Task: estimate the the RPA on formation and cohesion (on PBEsol's orbitals) result for marcasite-type RuTe2 (space group Pnnm, no. 58).
Answer: formation energy from exact exchange plus RPA correlation (EXX+RPA) -0.41 eV atom⁻¹ and atomisation energy per atom within the random phase approximation (RPA) 4.01 eV atom⁻¹
In experiments on RuTe2 (Pa-3), the formation enthalpy is -121.1 kJ/mol (powder, 298.15 K, Knudsen effusion mass spectrometry at 860-1030 K).

Task: estimate the PBE force theorem result for Mn2O3 (space group Im-3, no. 204) (transition: Curie).
Answer: Weiss constant θ from force-theorem Jij -374 K
In the lab, Mn2O3 (phase not stated) shows a Curie-Weiss temperature of -176 K.

Task: estimate the DFT-r2SCAN result for CrNbF6 (space group I4/mmm, no. 139).
Answer: maximum local magnetic moment 3.08 Bohr magnetons and magnetic polarization J 0.00 T

Q: What does DFT-r2SCAN give for Ta5Zn18 (space group I4mm)?
A: The ΔHf is -0.05 eV atom⁻¹.

Q: What does DFT-r2SCAN give for Pr5Si3O12N (space group P63/m, no. 176) (remark: 4f moments left out)?
A: The net magnetic moment μ is 0.00 Bohr magnetons per atom.

Task: estimate the DFT-r2SCAN result for BaSr2Cl6 (space group P-3m1).
Answer: ion-clamped dielectric constant (r²SCAN) 2.80

Task: estimate the DFT-PBE result for C15 HfFe2 (space group Fd-3m, no. 227).
Answer: ΔHf -0.34 eV atom⁻¹

Task: estimate the r2SCAN+rVV10 result for TlSnSbSe3 (space group P-1, no. 2).
Answer: calculated bandgap energy 0.67 eV